DFT results

Task: estimate the DFT-PBEsol result for a (110) film of CoNiAl2 (about 10 Å thick).
Answer: vacuum work function 4.70 eV

Task: estimate the DFT-PBEsol result for hexagonal niobium disilicide (0001) (4.4 Å film).
Answer: vacuum work function 4.41 eV
Measurements on NbSi2 (P6222) find a work function of 4.34 eV.

Task: estimate the DFT-r2SCAN result for fcc gold (111) (18.8 Å film).
Answer: vacuum work function 5.26 eV
Experimentally, it has a work function of 5.31 eV ((111) face).

Task: estimate the DFT-r2SCAN result for eta2-AlCu (010) (4.0 Å film).
Answer: vacuum work function 4.70 eV

Q: What does DFT-r2SCAN give for a (001) film of ZrSb (about 8 Å thick, with Pb for the outermost Sb)?
A: The vacuum work function is 3.86 eV.

Task: estimate the DFT-PBE result for N2TaW (010) (space group Pmc21, no. 26) (5.8 Å film).
Answer: vacuum work function 4.39 eV

Task: estimate the DFT-PBE result for the (001) surface of Hf2Au (space group I4/mmm) (5.9 Å film).
Answer: vacuum work function 3.89 eV

Task: estimate the DFT-r2SCAN result for AlIr (11-20) (space group R-3m, no. 166) (7.0 Å film).
Answer: vacuum work function 4.43 eV